Computed values

## orthorhombic InS (Pnnm)
r2SCAN+rVV10 results
average volume per atom: 23.7 A^3/atom
observed: volume = 23.29 Å³/atom (diffraction)

## MgZnTe2 (P-4m2)
HSEsol results
average volume per atom: 30.5 A^3/atom

## Sr₄CaO₅ (C2/m)
r2SCAN0 results
average volume per atom: 16.3 A^3/atom

## C49 titanium disilicide (Cmcm)
r²SCAN results
average volume per atom: 14.2 A^3/atom
observed: TiSi2 (Fddd): volume = 14.14 Å³/atom (diffraction)